Calculated properties

Sr2La2CoFeO8 (space group Pm); r2SCAN+U; V/N 13.4 Å^3/atom
Li2B4O7 (space group C2); DFT-r2SCAN; V/N 9.7 Å^3/atom [experiment: Li2B4O7 (I41cd): volume 8.85 Å³/atom (diffraction)]
BaCu$_2$P$_4$ (space group Cmce, No. 64); DFT-r2SCAN; V/N 18.9 Å^3/atom
CoSbS (space group P2$_1$3, No. 198); DFT-r2SCAN; V/N 16.5 Å^3/atom [experiment: CoSbS (Pmn21): volume 17.15 Å³/atom (diffraction)]
MgMn$_7$O$_8$ (space group P$\bar{4}$2m, No. 111); r2SCAN+U; V/N 13.1 Å^3/atom
Li$_3$YSb$_2$ (space group P$\bar{3}$m1, No. 164); DFT-r2SCAN; V/N 21.3 Å^3/atom
perovskite BaUS$_3$; DFT-r2SCAN; V/N 28.5 Å^3/atom [experiment: volume 27.70 Å³/atom (100 K, diffraction)]
LiMnWCl$_6$ (space group R3, No. 146); r2SCAN+U; V/N 23.6 Å^3/atom
RbBeAuS2 (space group Cmme); HSEsol; V/N 22.5 Å^3/atom
CdFeF4 (space group I41/amd); DFT-r2SCAN; V/N 11.9 Å^3/atom
CaMnGa (space group P4/nmm, No. 129); DFT-r2SCAN; V/N 22.6 Å^3/atom
Li4IrO4 (space group Pmmm); DFT-r2SCAN; V/N 10.6 Å^3/atom
NaCoH$_3$ (space group Pm$\bar{3}$m, No. 221); DFT-PBE; V/N 7.6 Å^3/atom
K3Mn4O8 (space group C2/m); DFT-r2SCAN; V/N 12.9 Å^3/atom
Eu$_2$YTaO$_6$ (space group R$\bar{3}$, No. 148); DFT-r2SCAN; V/N 14.0 Å^3/atom
YbMgAg (space group Pnma, No. 62); DFT-PBE; V/N 24.5 Å^3/atom
YFe$_3$Co$_2$ (space group P6/mmm, No. 191); DFT-r2SCAN; V/N 14.5 Å^3/atom
Ba$_5$PtTl$_2$ (space group Fmmm, No. 69); DFT-r2SCAN; V/N 41.2 Å^3/atom
Ga2Al4O9 (space group C2/m); DFT-r2SCAN; V/N 9.7 Å^3/atom
Fe$_2$V$_4$O$_{13}$ (space group P$\bar{1}$, No. 2); r2SCAN+U; V/N 18.6 Å^3/atom [experiment: Fe2V4O13 (P21/c): volume 14.63 Å³/atom (153 K, diffraction)]
CuCrS2 (space group R3m); DFT-PBEsol; V/N 15.3 Å^3/atom [experiment: volume 16.35 Å³/atom (300 K, diffraction)]
SrPtO$_3$ (space group Cmcm, No. 63); DFT-r2SCAN; V/N 12.5 Å^3/atom
LiMgFeF$_6$ (space group R3, No. 146); r2SCAN+U; V/N 11.2 Å^3/atom
OsTaTe$_4$ (space group C2/m, No. 12); r2SCAN+rVV10; V/N 26.6 Å^3/atom
Fe5V3O12 (space group C2); r2SCAN+U; V/N 10.9 Å^3/atom
Pt$_4$Si$_3$P$_2$S$_3$ (space group R3, No. 146); DFT-HSE06; V/N 15.9 Å^3/atom
Li$_2$CrO$_3$ (space group Fddd, No. 70); DFT-HSE06; V/N 8.3 Å^3/atom
Hf$_7$Ti$_5$Sb$_4$As$_2$ (space group Immm, No. 71); DFT-r2SCAN; V/N 19.4 Å^3/atom
K$_4$ZnP$_2$ (space group R$\bar{3}$m, No. 166); LAK; V/N 34.1 Å^3/atom [experiment: volume 34.53 Å³/atom (diffraction)]
Tl$_2$PtI$_5$ (space group P2/m, No. 10); r2SCAN+rVV10; V/N 38.2 Å^3/atom
LiMnTe$_2$ (space group P3$_1$21, No. 152); DFT-r2SCAN; V/N 24.0 Å^3/atom
MnAuSb (space group I$\bar{4}$m2, No. 119); DFT-r2SCAN; V/N 22.3 Å^3/atom [experiment: MnAuSb (F-43m): volume 21.58 Å³/atom (diffraction)]